{"formula": "coesite (SiO2)", "measured": "volume 11.39 Å³/atom (diffraction)", "xc": "PET-MAD-S 1.6 (machine-learned potential)", "volume [Å3/atom]": 11.4}
{"formula": "La2NF2Br", "sg": "P-6m2", "xc": "PET-MAD-S 1.6 (machine-learned potential)", "elastic constant C44 [GPa]": 9.32}
{"formula": "HfZr3N4", "sg": "Pm-3m", "xc": "SCAN", "remark": "doubtful: it includes the strain energy of another functional's geometry", "formation energy per atom [eV atom⁻¹]": -1.99}
{"formula": "ScIrSb", "sg": "P-62m", "xc": "PET-MAD-S 1.6 (machine-learned potential)", "Voigt–Reuss–Hill shear modulus [GPa]": 40.09, "VRH Young's modulus [GPa]": 109.4, "elastic constant C11 [GPa]": 198.6, "elastic constant C12 [GPa]": 114.2, "elastic constant C13 [GPa]": 98.87, "elastic constant C33 [GPa]": 196.5}
{"formula": "rock-salt LiCl", "sg": "Fm-3m", "case": "+4.5% biaxial strain in the (110) plane", "xc": "PBE+D4", "electron effective mass [m_e]": 0.46}
{"formula": "RhPtO4", "sg": "Cmmm", "case": "+1.5% uniaxial strain along [010]", "xc": "MACE-MPA-0 (machine-learned potential)", "E(ε) − E(0) [meV atom⁻¹]": 2.214, "tension-positive uniaxial stress [GPa]": 4.139}
{"formula": "Ti5SiN8", "sg": "I-4", "xc": "HSEsol", "computed min. direct gap [eV]": 2.242}
{"formula": "α-Sc", "measured": "highest zone-centre phonon 230.5 cm⁻¹ (inelastic neutron scattering)", "xc": "PBE", "remark": "without LO-TO splitting", "highest optical phonon frequency at Γ [cm⁻¹]": 227}
{"formula": "ordered Sc1.5Ga0.5YN3", "sg": "R3", "case": "on the lattice of Sc3In2GaN6", "xc": "PBE", "remark": "without LO-TO splitting", "highest optical phonon frequency at Γ [cm⁻¹]": 641}
{"formula": "perovskite MgGeO3", "sg": "Pnma", "measured": "MgGeO3 (C2/c): volume 10.88 Å³/atom (293 K, diffraction)", "xc": "rigid-ion Morse (force field)", "volume [Å3/atom]": 9.4}
{"formula": "AlBN2", "sg": "Amm2", "xc": "GW (G0W0@PBE)", "computed band gap Eg [eV]": 3.72}
{"formula": "AlB2-type WB2", "sg": "P6/mmm", "xc": "PBEsol", "D(E) averaged from about 0.2 eV below to about 0.2 eV above EF [states/eV per atom]": 0.456, "mean Fermi speed [10⁵ m/s]": 7.540}